First-principles data

When a two-dimensional crystal of InGa2AlS6 (space group Cm, No. 8) (1L nanosheet) is calculated with HSE06@PBE (remark: doubtful), the ionization potential is 6.81 eV.

We ran DFT-r2SCAN on a two-dimensional crystal of B2O3 (diboron trioxide) (space group R-3c, No. 167) (2 ML) and found that its ionization potential is 7.55 eV.

We ran DFT-r2SCAN on the (110) surface of BN (space group F-43m) (19.1 Å film) and found that its ionization potential is 6.94 eV.

When the (010) surface plane of alumotantite (aluminum orthotantalate) (t_film = 11.4 Å) is calculated with PBE0@PBE, the ionization potential is 8.66 eV.

When the (010) LiC surface (space group Immm, No. 71) (t_film = 21.7 Å) is calculated with DFT-r2SCAN, the ionization potential is 6.48 eV.

When a sheet of W2S3Te (space group Pmn21) (1 layer) is calculated with PBE+D3(BJ) (remark: doubtful), the ionization potential is 5.81 eV.

When the (100) Sr2HfSnO6 surface (space group I4/m, No. 87) (t_film = 5.7 Å) is calculated with DFT-PBEsol, the ionization potential is 5.44 eV.

When the (001) surface plane of MgO (magnesium monoxide) (t_film = 8.4 Å) is calculated with WC, the ionization potential is 5.23 eV. In the lab, MgO (Fm-3m) shows an ionisation energy of 9.1 eV (UPS).

When a two-dimensional crystal of Bi2Sb4Se3Te6 (space group C2/m, No. 12) (1L nanosheet) is calculated with HSE06@PBE, the ionization potential is 5.22 eV.

When the (110) HfNiSi surface (space group F-43m, No. 216) (t_film = 8.1 Å) is calculated with rev-vdW-DF2, the ionization potential is 4.20 eV.

We ran DFT-PBE on As substituting for Se in a sheet of GaSe (12.5% As) (remark: doubtful) and found that its ionization potential is 5.47 eV.

When the (11-20) TiSiC2 surface (space group R3m, No. 160) (t_film = 9.6 Å) is calculated with WC, the ionization potential is 4.25 eV.

When S-site N in a sheet of MoSSe (+1% in-plane biaxial strain, 1 in 12 substituted) is calculated with DFT-PBEsol (remark: doubtful), the ionization potential is 4.95 eV.

When the (11-20) surface of CdHgSSe (space group R3m) (6.5 Å film) is calculated with PBE+D3, the ionization potential is 5.58 eV.

We ran PBE0@PBE on a sheet of alpha-PbO (space group P4/nmm) (1 layer) and found that its ionization potential is 5.83 eV.

We ran DFT-PBE on the (001) clinopyroxene magnesium metagermanate surface (t_film = 5.1 Å) and found that its ionization potential is 6.32 eV.

When the (110) surface of chalcopyrite CuInS2 (space group I-42d) (9.9 Å film) is calculated with DFT-PBE, the ionization potential is 5.11 eV. In experiments on CuInS2 (I-42d), the ionisation energy is 5.05 eV.

When a two-dimensional crystal of SnGeSeS is calculated with rev-vdW-DF2, the ionization potential is 4.95 eV.

When the (11-20) SrGaSiH surface (space group P3m1, No. 156) (t_film = 4.2 Å) is calculated with HSE06@PBE, the ionization potential is 4.06 eV.

We ran HSE06@PBE on the (111) surface plane of vacancy-ordered double perovskite cesium hexachlorotellurate(IV) (space group Fm-3m, No. 225) (t_film = 6.0 Å) and found that its ionization potential is 6.55 eV.

We ran r²SCAN+D3(BJ) on the (010) MgCdZnO3 surface (space group Cm, No. 8) (t_film = 6.6 Å) and found that its ionization potential is 5.89 eV.

When the (11-20) ilmenite-type cadmium metastannate surface (t_film = 8.2 Å) is calculated with DFT-PBEsol, the ionization potential is 6.89 eV.

When the (10-10) Al2InGa3Sb6 surface (space group P31m, No. 157) (t_film = 13.1 Å) is calculated with DFT-HSE06, the ionization potential is 5.09 eV.

We ran DFT-PBE on a two-dimensional crystal of MoPBr (remark: doubtful) and found that its ionization potential is 3.48 eV.

We ran DFT-PBEsol on the (10-10) ZrSiC2 surface (space group P63mc, No. 186) (t_film = 14.3 Å) and found that its ionization potential is 3.24 eV.

We ran DFT-PBEsol on the (100) surface of In2Ga3As5 (space group C2) (13.8 Å film) and found that its ionization potential is 4.72 eV.

When the (110) surface plane of GaP (gallium monophosphide) (t_film = 11.5 Å) is calculated with HSE06@PBE, the ionization potential is 5.75 eV. In experiments on it, the ionisation energy is 5.95 eV ((110) face).

We ran PBE+D3(BJ) on a sheet of Mo2Se3Te (space group Pmc21) (1 layer) (remark: doubtful) and found that its ionization potential is 4.91 eV.

When the (001) surface of KSbSe2 (space group P2/c) (6.3 Å film) is calculated with DFT-PBE, the ionization potential is 4.86 eV.

We ran HSE06@PBE on the (010) Cd2ZnTe3 surface (space group Imm2, No. 44) (t_film = 20.2 Å) and found that its ionization potential is 5.56 eV.

We ran DFT-PBE on the (11-20) ordered Ga0.25Al0.75Sb surface (space group R3m, No. 160) (t_film = 8.8 Å) and found that its ionization potential is 4.78 eV.

When the (11-20) surface of PbSnTe2 (space group R-3m) (4.5 Å film) is calculated with DFT-PBEsol, the ionization potential is 4.54 eV.